Computed values

Task: estimate the r2SCAN result for MgHg₄STe₄ (No. 44).
Answer: heat of formation -0.4 eV per atom

When AgTi (P4/nmm) is measured, the formation enthalpy is -3.199 kJ/mol (powder, direct synthesis calorimetry).
Task: estimate the MACE-MPA-0 (machine-learned potential) result for AgTi (No. 187).
Answer: heat of formation 0.0 eV per atom

Task: estimate the HSE06 result for MgMn₃STe₃ (No. 5) (remark: doubtful: it includes the strain energy of another functional's geometry).
Answer: heat of formation -0.8 eV per atom

Task: estimate the HSE06 result for W3Fe5 (P4/mmm).
Answer: heat of formation 0.2 eV per atom

Q: What does PBEsol give for BaLa₂Mn (No. 160)?
A: The heat of formation is 0.4 eV per atom.

Task: estimate the PBEsol result for Y2Co2Te (P-6m2).
Answer: heat of formation -0.7 eV per atom

Task: estimate the r2SCAN+SOC result for SrCu3 (R-3m).
Answer: heat of formation -0.1 eV per atom

Q: What does r2SCAN give for rhombohedral CaC₆?
A: The heat of formation is -0.2 eV per atom.

Task: estimate the r2SCAN result for MgWSe4 (P2/c).
Answer: heat of formation -0.5 eV per atom

Q: What does PBEsol give for Sr₆Se₃TeS₂ (No. 12)?
A: The heat of formation is -2.0 eV per atom.

Task: estimate the PET-OMAD-S (machine-learned potential) result for MgSn₂S₂Se (No. 139).
Answer: heat of formation -0.7 eV per atom

Q: What does BEEF-vdW give for BaZn (No. 123)?
A: The heat of formation is -0.3 eV per atom.

Task: estimate the r2SCAN result for YTl₂BiSe₂S₂ (No. 10).
Answer: heat of formation -1.1 eV per atom

Task: estimate the LDA result for Sn6Se5Te (C2/m) (remark: doubtful: it includes the strain energy of another functional's geometry).
Answer: heat of formation -0.4 eV per atom

Task: estimate the r2SCAN result for Ca₅SSe₄ (No. 71).
Answer: heat of formation -2.3 eV per atom

Q: What does HSE06 give for Ti₅Mo₃ (No. 65)?
A: The heat of formation is 0.0 eV per atom.